orthorhombic Cu2GeSe3 (010), 11.9 Å film by DFT (PBE) => mean distance to the nearest neighbour 2.380 Å, distance between the film's outermost nuclei 10.08 Å, shortest distance between two atoms 2.359 Å
GeSiCSn (P3m1), Sb_Sn center, 1 in 9 by DFT (PBEsol) => substitution energy 1.25 eV
ScTaB2 (Pmn21) by PET-OMat-S (machine-learned potential) => volume 12.1 Å³ per atom
LiBr (P6_3/mmc), neutral Li_i center, 48-atom cell by DFT (PBE) => largest shift of a host atom 0.494 Å
HfSSe (C2/m), sheet, 3 layers by rev-vdW-DF2 => electron affinity 5.38 eV
Ti2ZrO (100) (Cmmm), 7.0 Å film by DFT (r2SCAN) => surface energy 1.97 J/m²
rutile ZnF2, Al_Zn center, 1 in 8 by MACE-MPA-0+D3(BJ) (machine-learned potential) => substitution energy -3.49 eV
matlockite-type BaFBr (P4/nmm), neutral v_F center, 24-atom cell by DFT (PBEsol) (remark: doubtful) => net spin moment of the cell 0.999 μB
NiPdSi2 (010) (P2_1/m), 10.2 Å film by DFT (PBE) => surface energy 1.57 J/m²
HfSiC2, (11-20) film, about 10 Å thick (on the ordered crystal's own axes), with Ti for the outermost Hf by DFT (PBEsol) => mean distance to the nearest neighbour 1.917 Å, height between the outermost atoms 8.270 Å, distance from a replaced site to the nearest atom of the rest of the film 1.960 Å
In3Al2P3As2 (Cm), Si substituting for P (site 1 of 3), 16.7% Si by DFT (r2SCAN) => lattice constant a 13.65 Å, lattice constant b 4.058 Å, lattice constant c 10.14 Å, mean distance from the doped site to its 4 nearest neighbours 2.562 Å, change in volume per atom 0.712 %
BiSnCuAu (11-20) (P3m1), 6.5 Å film by DFT (PBEsol) => density of states within about 0.2 eV of the Fermi level 0.522 states/eV per atom
SnGeSi8C10 (Pm) by mBJ => theoretical band gap 1.83 eV
tetragonal FeTe (P4/nmm) by rev-vdW-DF2 => lattice constant a 3.619 Å, lattice constant c 6.456 Å [expt.: a = 3.827, c = 6.293 Å (295 K, powder X-ray diffraction)]
Zn4Li4As3P (P-43m) by DFT (PBE) => energy of formation -0.53 eV per atom
Al2NP (P3m1) by SevenNet-0 (machine-learned potential) => lowest optical phonon at the zone centre (negative if imaginary) 153.4 cm⁻¹
Al2Ga2AsSb3 (Pm), Pb_Al center (next to 1 As and 3 Sb), 25% Pb by DFT (r2SCAN) => theoretical gap between filled and empty levels 0.000 eV
Ga3Al5Sb2As6 (Cm) by DFT (PBEsol) (remark: doubtful: it includes the strain energy of another functional's geometry) => energy of mixing from Ga3Al5Sb8 and Ga3Al5As8 in the Cm structure 14.12 meV/atom
NbAs (I41md), (100) surface, 8.6 Å film by DFT (PBE) => work function 4.58 eV
SnSiO4 (P-421m), (100) surface, 8.9 Å film by HSE06@PBE => ionization potential 9.00 eV
ordered NiGe0.5Si0.5 (100) (P2_1), 9.1 Å film by DFT (PBE) => density of states within about 0.2 eV of the Fermi level 0.355 states/eV per atom
MgZn2O3 (R3), neutral O vacancy (site 1 of 4), 24-atom cell, from the pure elements by DFT (PBEsol) => defect formation energy 4.33 eV
AlSb (Cmcm) by DFT (r2SCAN) (remark: doubtful: it relaxed to a cell whose proportions differ from the given one's by over 8%) => density of states within about 0.2 eV of the Fermi level 0.379 states/eV per atom, mean Fermi velocity 7.584 10⁵ m/s
MoReS2Te2 (Cm), sheet, 1 layer by optB86b-vdW => density of states within about 0.2 eV of the Fermi level 0.512 states/eV per atom
AlN (10-10), 10.9 Å film by PET-OMAD-S (machine-learned potential) => surface energy 2.25 J/m²
CuPt-ordered InSb0.5As0.5 (11-20) (R3m), 4.5 Å film by DFT (PBE) => theoretical band gap 1.24 eV [expt.: InSb0.5As0.5 (alloy, zinc blende, F-43m): band gap = 0.11 eV (film, 5 K, magneto-infrared transmission)]
NbOBrI (C2), sheet, 1 layer by PBE+D2 => ionization potential 5.54 eV
NaAlO2 (Pna21), (010) surface, 3.5 Å film by AM05 => electron affinity 2.50 eV
Sn2SiGe3 (100) (Imm2), 4.2 Å film, hydrogen-capped by DFT (PBEsol) => distance between the film's outermost nuclei other than H 2.209 Å, shortest distance between two atoms other than H 2.378 Å
HInO2 (Pmn2_1) by HSE06@PBE => theoretical smallest direct gap 3.635 eV [expt.: optical gap = 3.7 eV (at an unstated temperature, by diffuse reflectance, on a powder)]
VWMo2S8 (Pmm2) by DFT (PBE) (remark: doubtful: it includes the strain energy of another functional's geometry) => energy of mixing from W3VS8 and Mo3VS8 in the Pmm2 structure -0.624 meV/atom
SnAlCu2 (P-6m2), neutral v_Al center, 32-atom cell by DFT (LDA) => density of states within about 0.4 eV of the Fermi level 0.378 states/eV per atom